First-principles data

Formula	Space group	System	Theory	Remark	Result	observed
GeAsSe	-	Ga substituting for Ge (site 1 of 2) in a sheet, 25% Ga	DFT (PBEsol)	-	calculated maximum bandgap in the neighbourhood of the Fermi energy 1.773 eV; calculated HOMO-LUMO energy gap ΔEHL 0.000 eV	-
ordered CuIn₀.₅Ga₀.₅O₂	C2/m, monoclinic	neutral vacancy on the In sublattice, supercell size: 32 atoms	r2SCAN meta-GGA	doubtful	calculated maximum bandgap in the neighbourhood of the Fermi energy 0.949 eV	-
ordered W₀.₅Mo₀.₅S₂	P-6m2, hexagonal	neutral antisite Mo on the W sublattice, supercell size: 24 atoms	r2SCAN meta-GGA	-	calculated maximum bandgap in the neighbourhood of the Fermi energy 0.912 eV; calculated HOMO-LUMO energy gap ΔEHL 0.912 eV	undoped W0.5Mo0.5S2 (alloy, P63/mmc): band gap = 1.4 eV (photoluminescence at ambient conditions)
LuO₇ScSi₂	C2, monoclinic	neutral Lu interstitial, supercell size: 33 atoms	HSEsol	-	calculated maximum bandgap in the neighbourhood of the Fermi energy 4.638 eV; calculated HOMO-LUMO energy gap ΔEHL 0.864 eV; net μ_spin per cell 1 Bohr magnetons; largest atomic spin magnetic moment 0.189 Bohr magnetons	-
Cs2Se	Pnma	neutral Cs vacancy (3-fold site), 24-atom cell	HSE06 hybrid DFT	-	calculated maximum bandgap in the neighbourhood of the Fermi energy 2.569 eV; calculated HOMO-LUMO energy gap ΔEHL 0.213 eV; net μ_spin per cell 1 Bohr magnetons; largest atomic spin magnetic moment 0.095 Bohr magnetons	-
CdPb₂S₂Se	P3m1, trigonal	In dopant on a Cd site, site fraction 1/4	DFT (PBE)	-	calculated maximum bandgap in the neighbourhood of the Fermi energy 0.268 eV; calculated HOMO-LUMO energy gap ΔEHL 0.000 eV	-
beta-silicon nitride	P6₃/m, hexagonal	neutral Si interstitial, supercell size: 28 atoms	PBE+D3(BJ)	-	calculated maximum bandgap in the neighbourhood of the Fermi energy 1.860 eV; calculated HOMO-LUMO energy gap ΔEHL 0.994 eV	undoped Si3N4 (amorphous): band gap = 5.0 eV (298 K)
ordered In₀.₂₅Ga₀.₇₅S	P3m1, trigonal	-	PBE+D3(BJ)	-	calculated maximum bandgap in the neighbourhood of the Fermi energy 1.256 eV; calculated HOMO-LUMO energy gap ΔEHL 1.256 eV	-
H₃Mg₃N	Pm-3m, cubic	Cu dopant on a Mg site, site fraction 1/12	DFT (PBEsol)	-	calculated maximum bandgap in the neighbourhood of the Fermi energy 1.997 eV; calculated HOMO-LUMO energy gap ΔEHL 0.000 eV	-
wurtzite gallium nitride	P6₃mc, hexagonal	-	r²SCAN+D3(BJ)	-	calculated maximum bandgap in the neighbourhood of the Fermi energy 2.348 eV; calculated HOMO-LUMO energy gap ΔEHL 2.348 eV	band gap = 3.4 eV (2H)
Ge₂Si	P3m1, trigonal	As dopant on a Si site (site 3 of 4), site fraction 1/12	r2SCAN meta-GGA	-	calculated maximum bandgap in the neighbourhood of the Fermi energy 0.448 eV; calculated HOMO-LUMO energy gap ΔEHL 0.000 eV	-
zinc-blende GaSb	F-43m	-	r²SCANh	-	calculated maximum bandgap in the neighbourhood of the Fermi energy 0.652 eV; calculated HOMO-LUMO energy gap ΔEHL 0.652 eV	band gap = 0.75 eV (zincblende, 300 K)
H₆Na₂O₁₀SSe	P1, triclinic	Pb dopant on a Na site (site 1 of 2), site fraction 1/4	r2SCAN meta-GGA	-	calculated maximum bandgap in the neighbourhood of the Fermi energy 2.213 eV; calculated HOMO-LUMO energy gap ΔEHL 1.544 eV	-
Al₂As₃Ga	P3m1, trigonal	In dopant on a Ga site (site 2 of 2), site fraction 1/8	PBE0@PBE	-	calculated maximum bandgap in the neighbourhood of the Fermi energy 2.183 eV; calculated HOMO-LUMO energy gap ΔEHL 2.183 eV	-
Mg2C2O3Se3	C2	-	DFT (PBE)	-	calculated maximum bandgap in the neighbourhood of the Fermi energy 2.132 eV; calculated HOMO-LUMO energy gap ΔEHL 2.132 eV	-
skippenite (Bi2Se2Te)	R-3m	-	HSE03	-	calculated maximum bandgap in the neighbourhood of the Fermi energy 0.878 eV; calculated HOMO-LUMO energy gap ΔEHL 0.878 eV	Bi2Se2Te (alloy, R-3m): band gap = 0.25 eV (ARPES at 10-80 K)